{"formula": "weberite-type TaLa₃O₇", "sg": "Cmcm", "measured": "band gap = 4.6 eV (orthorhombic weberite)", "xc": "GW (G0W0 from r2SCAN)", "calculated least direct gap [eV]": 5.54, "calculated band gap with spin-orbit coupling [eV]": 5.42, "calculated least direct gap with spin-orbit coupling [eV]": 5.49}
{"formula": "MoWPuNaO₈", "sg": "I4̄", "xc": "r²SCAN", "calculated least direct gap [eV]": 0.75}
{"formula": "Li8CeO6", "sg": "R-3", "xc": "GW (G0W0 from r2SCAN)", "calculated least direct gap [eV]": 5.34, "calculated band gap with spin-orbit coupling [eV]": 5.27, "calculated least direct gap with spin-orbit coupling [eV]": 5.27}
{"formula": "Cu₂CsI₃", "sg": "Cmcm", "case": "geometry optimized at the r²SCAN+rVV10 level", "xc": "G0W0 from r2SCAN, plus r2SCAN's shift by spin-orbit coupling", "calculated least direct gap [eV]": 3.73}
{"formula": "crocoite (lead chromate)", "case": "with r2SCAN cell and atomic positions", "measured": "optical gap = 2.3 eV (at room temperature, by optical absorption, on a natural crystal)", "xc": "G0W0 from HSE06", "calculated least direct gap [eV]": 3.55}
{"formula": "Np₂K₂CsO₇", "sg": "P2₁/m", "xc": "r²SCAN", "calculated least direct gap [eV]": 1.22}
{"formula": "Ru₂Lu₅O₁₂", "sg": "C2/m", "xc": "HSE06", "calculated least direct gap [eV]": 1.47}
{"formula": "stannite copper zinc germanium selenide", "sg": "I4̄2m", "case": "HSE06-optimized structure", "measured": "Cu2ZnGeSe4 (I-4): band gap = 1.38 eV (powder, diffuse reflectance)", "xc": "G0W0 from r2SCAN, plus r2SCAN's shift by spin-orbit coupling", "calculated least direct gap [eV]": 0.65}
{"formula": "GaZn₂AgO₄", "sg": "I4̄2m", "xc": "GW (G0W0 from r2SCAN)", "calculated least direct gap [eV]": 2.37, "calculated band gap with spin-orbit coupling [eV]": 2.05, "calculated least direct gap with spin-orbit coupling [eV]": 2.33}
{"formula": "V₃BiPb₃O₁₂", "sg": "Cc", "case": "with r2SCAN cell and atomic positions", "xc": "evGW0", "calculated least direct gap [eV]": 4.70}
{"formula": "BiCuS2", "sg": "Pnma", "measured": "band gap = 1.65 eV, band gap = 1.65 eV (approximate value)", "xc": "GW (G0W0 from r2SCAN)", "calculated least direct gap [eV]": 1.33, "quasiparticle weight at valence top": 0.70, "quasiparticle weight at conduction bottom": 0.76, "calculated band gap with spin-orbit coupling [eV]": 0.99, "calculated least direct gap with spin-orbit coupling [eV]": 1.12}
{"formula": "hexagonal lanthanum oxysulfide", "case": "with r2SCAN cell and atomic positions", "xc": "G0W0 from PBE", "calculated least direct gap [eV]": 4.74}